{"formula": "Mn2CrF6", "sg": "P42/mnm", "xc": "r²SCAN+U", "largest site-resolved magnetic moment [μB]": 4.22, "saturation magnetic polarisation Js [T]": 0.00, "energy gain of the FM state over the most stable alternative spin configuration [meV per magnetic atom]": -12}
{"formula": "MnNi2Be", "sg": "P4/mmm", "xc": "r²SCAN", "largest site-resolved magnetic moment [μB]": 3.58, "saturation magnetic polarisation Js [T]": 0.00, "Fermi-level spin polarization magnitude [%]": 0.0, "energy gain of the FM state over the most stable alternative spin configuration [meV per magnetic atom]": -170.9}
{"formula": "Ba2CoFeO6", "sg": "R-3m", "xc": "r²SCAN+U", "largest site-resolved magnetic moment [μB]": 3.86, "saturation magnetic polarisation Js [T]": 0.46, "energy gain of the FM state over the most stable alternative spin configuration [meV per magnetic atom]": 8}
{"formula": "Ni10Rh3H5", "sg": "C2/m", "xc": "r²SCAN", "largest site-resolved magnetic moment [μB]": 0.91, "saturation magnetic polarisation Js [T]": 0.62, "Fermi-level spin polarization magnitude [%]": 78, "energy gain of the FM state over the most stable alternative spin configuration [meV per magnetic atom]": 72}
{"formula": "Cr2ReO6", "sg": "P-31m", "xc": "r²SCAN", "largest site-resolved magnetic moment [μB]": 2.31, "saturation magnetic polarisation Js [T]": 0.13, "Fermi-level spin polarization magnitude [%]": 100, "energy gain of the FM state over the most stable alternative spin configuration [meV per magnetic atom]": -82.1, "experiment": "Cr2ReO6 (P42/mnm): ordered moment 1.63 μB (for Cr, 2 K, neutron powder diffraction)"}
{"formula": "TlFe2F7", "sg": "Ima2", "xc": "r²SCAN+U", "largest site-resolved magnetic moment [μB]": 4.04, "saturation magnetic polarisation Js [T]": 0.00, "energy gain of the FM state over the most stable alternative spin configuration [meV per magnetic atom]": -110}
{"formula": "SrCaFe2O5", "sg": "Pmc2_1", "xc": "r²SCAN", "largest site-resolved magnetic moment [μB]": 3.73, "saturation magnetic polarisation Js [T]": 0.00, "energy gain of the FM state over the most stable alternative spin configuration [meV per magnetic atom]": -299}
{"formula": "CsVF3", "sg": "P63/mmc", "xc": "HSE06", "largest site-resolved magnetic moment [μB]": 2.22, "saturation magnetic polarisation Js [T]": 0.00, "energy gain of the FM state over the most stable alternative spin configuration [meV per magnetic atom]": -116}